DFT-PBE run on Mg₂AsH (P4/mmm, #123) finished: mean atomic volume = 16.9 Å^3/atom
rev-vdW-DF2 run on ordered W₀.₅Mo₀.₅Te₂ (P3̄m1, #164), (0001) biaxial strain, ε_∥ = +1.5%, ε_⊥ = 0 finished: ⟨σ_∥⟩ (tension positive) = 2.232 GPa
DFT (r2SCAN) run on gallium telluride, nanosheet, under an in-plane biaxial strain of +3% finished: EA = 3.94 eV
DFT-PBEsol run on PbAs₂O₆ (P3̄1m, #162), under 10 GPa finished: calculated smallest valence-to-conduction band gap at the same k-point = 2.695 eV
DFT-PBEsol run on YScTa2O8 (P2), +1.6% uniaxial strain along [010] finished: E_strain = 0.789 meV/atom, uniaxial stress σ (positive in tension) = 1.594 GPa
DFT-PBE run on MoP (P-6m2) (remark: without LO-TO splitting) finished: highest phonon wavenumber at q = 0 (without LO–TO splitting) = 398 cm^-1 [experiment: highest zone-centre phonon = 409 cm⁻¹ (single crystal, Raman at room temperature)]
DFT-PBE run on LiAgB₂Si₂ (P3̄m1, #164) finished: formation energy = 0.15 eV atom⁻¹
DFT (r2SCAN) run on rock-salt YN (Fm-3m) finished: mean atomic volume = 14.7 Å^3/atom [experiment: volume = 14.65 Å³/atom (diffraction)]